Computed values

Crystal	Symmetry	Functional	Result	measured
C1 La1 N2 O2 Y1	P3m1	r2SCAN meta-GGA	heat of formation -2.35 eV per atom	-
Sn1 Te1	P3m1	DFT-LDA	volume 30.9 Å3/atom	Sn1 Te1 (Fm-3m): volume = 31.11 Å³/atom (diffraction)
Cd2 Mg1 S6 Zn3	P1	DFT (PBEsol)	static εr 8.9	-
Au2 Ga1 Sc1	Fm-3m	HISS	electronic DOS in a window of about ±0.2 eV centered on the Fermi energy 0.323 states/eV per atom; mean carrier speed at the Fermi energy 9.660 10⁵ m/s	-